Crystal  Space group  Case  measured  Theory  Remark  Formation energy from the elements [eV per atom]
Nb<sub>2</sub>GeSn  P-6m2  -  -  DFT-PBEsol  -  1.04
CdMnS2  P3m1  -  -  MACE-MPA-0 (machine-learned potential)  -  -0.59
fergusonite yttrium orthotantalate  C2/c  -  formation enthalpy = -2067 kJ/mol, or -3.571 eV/atom (powder, 298 K, oxide melt solution calorimetry)  DFT-PBE  -  -3.26
Ge<sub>4</sub>Si<sub>3</sub>C  P3m1  -  -  DFT-PBEsol  doubtful: it includes the strain energy of another functional's geometry  0.34
W4S3Se5  P3m1  P3m1 order with 15% unlike pairs  -  DFT (LDA)  doubtful: it includes the strain energy of another functional's geometry  -0.76
In<sub>4</sub>S<sub>3</sub>Te<sub>3</sub>  Cm  -  -  PBE+D3(BJ)  -  -0.41
Cd7SeSTe5  No. 8  -  -  PET-MAD-S 1.6 (machine-learned potential)  -  -0.63
H<sub>2</sub>Zn<sub>2</sub>SiO<sub>5</sub>  Imm2  -  formation enthalpy = -3865 kJ/mol for Zn4Si2H4O10 (298.15 K, melt solution calorimetry)  DFT-PBEsol  -  -1.79
LaTaO4  Cmc21  -  -  DFT (LDA)  doubtful: it includes the strain energy of another functional's geometry  -3.57
γ-SnCu<sub>3</sub>  -  -  SnCu3 (phase not stated): formation enthalpy = -8 kcal/mol (298 K)  DFT-PBEsol  -  0.05
ZrLi<sub>4</sub>S<sub>3</sub>O  Cmc2<sub>1</sub>  -  -  SevenNet-l3i5 (machine-learned potential)  -  -1.60
BiSbSe<sub>3</sub>  -  2D form  -  DFT (LDA)  doubtful: it includes the strain energy of another functional's geometry  -0.26
HfTiN2  P4/mmm  -  -  DFT-PBEsol  -  -1.86
YScN<sub>2</sub>  P4/mmm  -  -  MACE-MPA-0 (machine-learned potential)  -  -1.77
TaTiSn<sub>2</sub>O<sub>6</sub>  P4/mmm  -  -  SCAN  doubtful: it includes the strain energy of another functional's geometry  -2.29
C2S (Ca<sub>2</sub>SiO<sub>4</sub>)  P2<sub>1</sub>/c  -  formation enthalpy = -2310 kJ/mol (β, 298 K)  RPBE  doubtful: it includes the strain energy of another functional's geometry  -2.90
KNCO  R3m  -  -  DFT (LDA)  -  -1.11
TiHfCuP<sub>3</sub>  Pmm2  -  -  PET-OMat-S (machine-learned potential)  -  -0.70
aluminium tantalate (AlTaO<sub>4</sub>)  I4<sub>1</sub>md  -  -  DFT-PBEsol  -  -2.97
WTiHfC  P-6m2  -  -  DFT-PBEsol  -  -0.22
WNbTaC<sub>3</sub>  P3m1  -  -  DFT-PBEsol  -  -0.39
KMo2AgC2  P-6m2  -  -  SevenNet-l3i5 (machine-learned potential)  -  0.46
OsCs<sub>2</sub>Cl<sub>3</sub>Br<sub>3</sub>  Fmm2  -  -  DFT-PBEsol  -  -1.20
Ge<sub>2</sub>InSbTe<sub>5</sub>  P-3m1  -  -  rev-vdW-DF2  -  -0.14
ZrVN<sub>2</sub>Cl  F222  -  -  DFT-r2SCAN  -  -1.14
Ti<sub>2</sub>ZrHfSi<sub>4</sub>  Pm  -  -  PET-OMat-S (machine-learned potential)  -  -0.81
ZnGeCl<sub>6</sub>  R-3  -  -  MACE-MPA-0 (machine-learned potential)  -  -0.88
Cu<sub>8</sub>SbAs<sub>3</sub>  Amm2  -  -  DFT-PBE  -  0.02
Co<sub>4</sub>ZrSrGe<sub>4</sub>  C2/m  -  -  DFT-PBE  doubtful: it includes the strain energy of another functional's geometry  -0.35
MoHfN<sub>2</sub>  P-6m2  -  -  DFT-r2SCAN  -  -1.03
Ni<sub>3</sub>FeB<sub>3</sub>  Cc  -  -  DFT-PBE  -  -0.25
TaIr<sub>2</sub>VO<sub>8</sub>  Cmm2  -  -  LAK  doubtful: it includes the strain energy of another functional's geometry  -2.04